DFT results

Mn2PdNi3 [P2/m] by DFT-PBEsol (remark: doubtful: it relaxed to a cell whose proportions differ from the given one's by over 8%) => density of states within about 0.4 eV of the Fermi level 0.995 states/eV per atom, spin polarisation near the Fermi level 30.33 %, largest spin moment on one atom 3.312 μB
TlF3 [Pnma], (100) surface, 8.8 Å film by DFT-PBEsol => electron affinity 7.12 eV
paramelaconite (Cu4O3), W at the Cu position (W_Cu) (4-fold site), 1-in-16 replacement by DFT-r2SCAN => substitution energy -0.11 eV
Rb2KCoH6 [Fm-3m], neutral H interstitial (H_i), 40 atoms per supercell, pure elements as reference by DFT-PBEsol => defect formation energy 1.07 eV
Pt3Cu8 [C2/m] by r²SCAN+SOC => density of states within about 0.4 eV of the Fermi level 0.372 states/eV per atom
Fe3Co2Pd [P4/mmm] by DFT-HSE06 => net moment 2.26 μB/atom
LaY2RhPd2Sn3 (010) [Amm2], film 6.5 angstroms in thickness by HSE03 => theoretical band gap 0.00 eV
CsSrTeF [P4/nmm] by vdW-DF3-opt2 => energy of formation -2.12 eV/atom
MgV2Cl6 [C2/m], neutral missing vanadium atom (Va_V), supercell of 27 atoms by rVV10 (remark: not the ground state) => net spin moment of the cell 13 μB, largest spin moment on one atom 2.441 μB
Ru2AlSi [P4/mmm], Ir at the Ru position (Ir_Ru), 1-in-16 replacement by DFT-HSE06 => substitution energy -0.71 eV
Ga3BN2P2 [P3m1], neutral B vacancy, 32-atom cell, from the pure elements by DFT-r2SCAN => defect formation energy 3.04 eV
orthorhombic strontium stannate (001) [Pnma], film 8.6 angstroms in thickness by HSE12s => ionization energy 7.22 eV; vs experiment: SrSnO3 (Pnma): ionisation energy = 7.923 eV (film, 11 nm, in situ UPS)
Mg2SiO4 (magnesium orthosilicate) [P-3m1], In at the Si position (In_Si), 1-in-6 replacement by DFT-PBEsol => theoretical widest gap near the Fermi level 4.028 eV, theoretical gap between filled and empty levels 0.000 eV; vs experiment: undoped Mg2SiO4 (forsterite, Pnma): band gap = 8.7 eV (300 K, normal-incidence specular reflectance)
MgIn2 [P-62m] by DFT (LDA) (remark: doubtful) => density of states within about 0.2 eV of the Fermi level 0.464 states/eV per atom
RbKSr2Bi2 [P4mm] by DFT-HSE06 => hole mass (harmonic mean over directions) 0.905 m_e
MgRuO4 (001) [P2/c], film 5.0 angstroms in thickness by HSE03 => theoretical smallest direct gap 1.239 eV
FeAl3 [P42/mnm], (001) surface, 12.6 Å film by HSEsol => electron affinity 3.55 eV
TiIn7As5Sb3 [Cm], closely spaced impurity pair by DFT-r2SCAN => lattice constant a 12.52 Å, lattice constant b 8.854 Å, lattice constant c 18.56 Å, shortest distance between the two Ti atoms 3.577 Å
MgScCu4 [F-43m], Ag at the Mg position (Ag_Mg), doped with 25% silver by DFT-HSE06 => density of states within about 0.4 eV of the Fermi level 0.390 states/eV per atom
CaAuInGa (100) [C2/m], film 5.2 angstroms in thickness by DFT-r2SCAN => density of states within about 0.2 eV of the Fermi level 0.548 states/eV per atom
ZnAu11Ga9Sb9 [P31m] by DFT-r2SCAN => lattice constant a 7.641 Å, lattice constant c 13.08 Å
TiAsSe4 [P2/m] by r²SCAN+D3(BJ) => lattice constant a 6.017 Å, lattice constant b 3.505 Å, lattice constant c 6.470 Å, density 5.339 g/cm³, mean distance to the nearest neighbour 2.558 Å, mean distance from As to its 6 nearest neighbours 2.603 Å
Rb2MgMnF6 [P4/mmm] by PBEsol+SOC (remark: not the ground state) => largest spin moment on one atom 4.554 μB, largest orbital moment on one atom, in size 0.000 μB
CaAuSb (10-10) [P63mc], film 16.1 angstroms in thickness by DFT-PBEsol => density of states within about 0.2 eV of the Fermi level 0.165 states/eV per atom